MACE-MPA-0 (machine-learned potential) predicts that Ta2Co2GeSi (Pmc21, orthorhombic) has a bulk modulus B of 256 GPa.
MACE-MPA-0 (machine-learned potential) predicts that Ga7NP3As3 (R3m, rhombohedral) (remark: without LO-TO splitting) has an ω_max(Γ) of 529 cm^-1.
r²SCAN predicts that RuCoCuAl (P4mm, tetragonal) (strained +6.75% in shear between [001] and [110]) has a total magnetic moment per atom of 0.54 μB per atom.
PET-MAD-S 1.6 (machine-learned potential) gives LiCa2AgCl6 (R3) (remark: without LO-TO splitting) an ω_max(Γ) of 258 cm^-1.
MS-PBEl predicts that Ir3Al (I4/mcm) (at 15 GPa) has an optical reflectivity at a wavelength of 589 nm of 56.75 %, a refractive index at a wavelength of 589 nm of 3.930, an Im(ñ) at 589 nm of 3.470, a refractive index at a wavelength of 193 nm of 1.621 and an Im(ñ) at 193 nm of 2.008.
PBEsol predicts that MgPtGa (I4mm, tetragonal) has a formation energy per atom of -0.62 eV/atom.
r²SCAN gives Nb3VO8 (Pmmm, orthorhombic) (under uniaxial strain of -1.6% in the [100] direction) a distance from niobium to the furthest atom in its first coordination sphere of 2.064 angstrom and an average Poisson strain of 0.511 %.
LDA predicts that ScBi3Sb2Se9 (P3m1) has a cell volume per atom of 26.0 Å³ per atom.
PBEsol gives AuInGeS4 (I-4, tetragonal) an a-axis lattice constant of 5.651 angstrom, a c of 10.22 angstrom, a crystal density of 5.216 g/cm3 and an average nearest-neighbour interatomic distance of 2.306 angstrom.
r²SCAN gives YLuO3 (Pnma, orthorhombic) (+3% equibiaxial strain in (100), other strain components zero) a calculated energy band gap of 4.56 eV.
PBEsol predicts that HfNb2Si2C5 (R3m, rhombohedral) has a calculated energy band gap of 0.00 eV.
r2SCAN+D3(BJ) gives Pd3SeS5 (R3, rhombohedral) (-2% biaxial strain parallel to (0001)) a strain component in the direction normal to (0001) of 4.834 %.
PET-OMat-S (machine-learned potential) predicts that CuAu-type CuGaS2 has a cell volume per atom of 19.1 Å³ per atom. Measurements on CuGaS2 (I-42d) find a volume of 18.72 Å³/atom (diffraction).
PBEsol gives Ca7Bi3O2 (I4/mmm) a cell volume per atom of 24.6 Å³ per atom.
PET-MAD-S 1.6 (machine-learned potential) gives Ba2Mg2AsSbF2 (P4mm, tetragonal) a bulk modulus B of 45 GPa.
HSE06 gives MgSc4Al5 (P4/mmm) (+3% biaxial strain in the (001) plane) a calculated energy band gap of 0.00 eV.